DFT results

Compound  Symmetry  Case  experimental value  Method  Remark  Result
PbZrS  #129  -4.5% equibiaxial strain in (001), other strain components zero  -  GGA-PBE  -  density of states at the Fermi level 0.392 states/eV per atom; mean in-plane stress, positive in tension -12.24 GPa
TiHf2C2N  P3m1  -  -  MACE-MPA-0 (machine-learned potential)  -  elastic constant C44 178.6 GPa; Poisson's ratio (Hill average) 0.218; longitudinal speed of sound in a polycrystal 6.957 km/s; transverse speed of sound in a polycrystal 4.179 km/s; elastic Debye temperature 608.3 K
HfSSe  #156  +0.5% equibiaxial strain in (0001)  -  PBE+D3(BJ)  -  volume 23.0 Å³/atom
rock-salt GeS  -  -  GeS (Pnma): volume 20.54 Å³/atom (diffraction)  rev-vdW-DF2  -  volume 19.8 Å³/atom
CuW  #51  -  -  DFT-LDA  -  density of states within about 0.2 eV of the Fermi level 0.607 states/eV per atom; mean Fermi velocity 4.603 10⁵ m/s
Sn2HgN2  P4mm  -  -  PET-OMAD-S (machine-learned potential)  -  energy of formation 0.60 eV/atom
Ge5SiN8  R-3m  -  -  GGA-PBEsol  -  elastic constant C13 83.35 GPa; elastic constant C33 563.1 GPa; elastic constant C44 156.4 GPa
SnZnSe2  -  sheet  -  HSE06@PBE  -  calculated band gap 2.14 eV
TaLi5O5  #12  uniaxially strained by +1.5% along [100], zero transverse strain  -  PET-MAD-S 1.6 (machine-learned potential)  -  energy relative to the unstrained cell 1.180 meV/atom; uniaxial stress, positive in tension 2.573 GPa
Rb2PtI6  Fm-3m  +1.5% biaxial strain in the (001) plane  unstrained Rb2PtI6 (Fm-3m): optical gap 1.33 eV (powder)  mBJ  -  calculated smallest direct gap 0.987 eV
WN  #194  uniaxially strained by +2.25% along [1-100], zero transverse strain  -  GGA-PBE  -  density of states within about 0.2 eV of the Fermi level 0.329 states/eV per atom; energy relative to the unstrained cell 9.654 meV/atom; uniaxial stress, positive in tension 13.79 GPa
InY6Li  P-6m2  -  -  LDA (VWN)  -  density of states within about 0.2 eV of the Fermi level 1.504 states/eV per atom
TaGaBa2O6  #123  -  -  MACE-MPA-0 (machine-learned potential)  -  lowest optical phonon at the zone centre (negative if imaginary) 27.22 cm⁻¹
Ga2AgAu  #225  -  -  MACE-MPA-0 (machine-learned potential)  without LO-TO splitting  top optical phonon 113 cm-1
Al2Cr3TiC2  #156  -  -  GGA-PBEsol  -  energy of formation -0.35 eV/atom
Co2PdSi6  #164  -  -  SevenNet-0 (machine-learned potential)  -  volume 13.9 Å³/atom
CoAuCu2Zn4  Pmmm  -  -  SevenNet-l3i5 (machine-learned potential)  -  volume 13.7 Å³/atom
MoTaW2  P4/mmm  -  -  SevenNet-0 (machine-learned potential)  -  volume 16.5 Å³/atom
WLi2O4  #227  -  -  GGA-PBEsol  -  lowest optical phonon at the zone centre (negative if imaginary) 95.22 cm⁻¹; mean electronic relative permittivity 3.430
CaCN2  #166  under +4.5% shear between [0001] and [1-100]  unstrained CaCN2 (R-3m): highest zone-centre phonon 2031 cm⁻¹ (powder, IR absorption)  GGA-PBE  without LO-TO splitting  top optical phonon 2048 cm-1
Zn2CdMgO4  #25  -2% equibiaxial strain in (100)  -  DFT-LDA  -  lattice constant a 3.335 Å; lattice constant b 6.464 Å; lattice constant c 4.507 Å; density 5.666 g/cm³; mean distance to the nearest neighbour 1.962 Å; shortest distance from O to its first shell of neighbours 1.931 Å
T-CuLa2O4  #139  -  a = 3.778, c = 13.093 Å (tetragonal K2NiF4 type); CuLa2O4 (Cmce): density 7.03 g/cm³ (single crystal, annealed in N2)  GGA-PBEsol  -  lattice constant a 3.758 Å; lattice constant c 13.05 Å; density 7.303 g/cm³; mean distance to the nearest neighbour 2.124 Å; shortest distance from Cu to its first shell of neighbours 1.879 Å; longest distance from Cu to its first shell of neighbours 1.879 Å
AlGaO3  #8  -2.25% equibiaxial strain in (100), other strain components zero  AlGaO3 (alloy, R-3c): band gap 6.45 eV (film, XPS energy-loss onset)  GGA-PBEsol  -  calculated band gap 3.44 eV
Ti4LaSr2NaO12  #111  -1.6% equibiaxial strain in (001)  -  HSE03  -  calculated band gap 3.11 eV